{"formula": "TaPtSi2", "sg": "Pmn21", "xc": "rVV10", "mean atomic volume [Å3/atom]": 15}
{"formula": "NbZn3", "sg": "Pm-3m", "case": "on the lattice of VZn3", "xc": "SevenNet-0 (machine-learned potential)", "incompressibility [GPa]": 191}
{"formula": "CoNi6Cu", "sg": "P4/mmm, no. 123", "case": "-0.8% uniaxial strain along [001]", "xc": "MACE-MPA-0 (machine-learned potential)", "E_strain [meV atom⁻¹]": 0.337, "uniaxial stress σ (positive in tension) [GPa]": -1.208}
{"formula": "Na6ZnSn2", "sg": "C2/m, no. 12", "case": "+2.4% biaxial strain in the (010) plane", "xc": "PBEsol", "maximum first-shell Zn–neighbour separation r_max [angstrom]": 2.582, "strain component in the direction normal to (010) [%]": -0.846}
{"formula": "PbSi2C2Sn", "sg": "P3m1", "xc": "LDA", "remark": "doubtful: it includes the strain energy of another functional's geometry", "formation energy from the elements [eV per atom]": 0.1}
{"formula": "wurtzite CdS", "sg": "P63mc, no. 186", "xc": "PBEsol", "lowest optical phonon frequency at Γ (imaginary shown as negative) [cm-1]": 37.44}
{"formula": "LiCuO2", "sg": "C2/m", "case": "at 10 GPa", "xc": "optB88-vdW", "lowest optical phonon frequency at Γ (imaginary shown as negative) [cm-1]": 207.1}
{"formula": "BaAl2ZrO6", "sg": "R32, no. 155", "case": "at 4.5 GPa", "xc": "PBEsol", "directional harmonic mean hole mass ⟨1/m_h*⟩⁻¹ [m_0]": 1.025}
{"formula": "LiSnN", "sg": "P63mc, no. 186", "xc": "PBEsol", "formation energy from the elements [eV per atom]": -0.3}
{"formula": "MnFeCo3Pd3", "sg": "P4mm, no. 99", "case": "+0.8% biaxial strain in the (001) plane", "xc": "PBE", "strain component in the direction normal to (001) [%]": -1.160}
{"formula": "Ga4N3F3", "sg": "C2, no. 5", "xc": "PET-MAD-S 1.6 (machine-learned potential)", "mean atomic volume [Å3/atom]": 11}
{"formula": "Sr2MgB2O6", "sg": "C2/m", "case": "+0.75% biaxial strain in the (010) plane", "xc": "PBE", "mean atomic volume [Å3/atom]": 12, "experimental value": "unstrained Sr2MgB2O6 (C2/m): volume 11.35 Å³/atom (113 K, diffraction)"}
{"formula": "rocksalt GaTe", "sg": "Fm-3m, no. 225", "xc": "PET-OMat-S (machine-learned potential)", "remark": "doubtful: it includes the strain energy of another functional's geometry", "energy difference ΔE with respect to the P63/mmc phase [meV atom⁻¹]": 174.6}
{"formula": "BiSbSe3", "sg": "R3m, no. 160", "xc": "r2SCAN", "unit-cell parameter a [angstrom]": 4.095, "c-axis lattice parameter [angstrom]": 28.04, "ρ [g/cm3]": 6.945, "mean distance to the closest neighbouring atom [angstrom]": 2.837, "shortest bond length from Se to its first coordination sphere [angstrom]": 2.807, "maximum first-shell Se–neighbour separation r_max [angstrom]": 3.284}
{"formula": "ordered Mo0.75W0.25Se2", "sg": "Imm2, no. 44", "xc": "HSE06", "computed min. direct gap [eV]": 1.753}
{"formula": "InAlO3", "sg": "R3c, no. 161", "xc": "SevenNet-0+D3(BJ) (machine-learned potential)", "remark": "without LO-TO splitting", "highest-frequency Γ mode without LO–TO splitting [cm-1]": 670}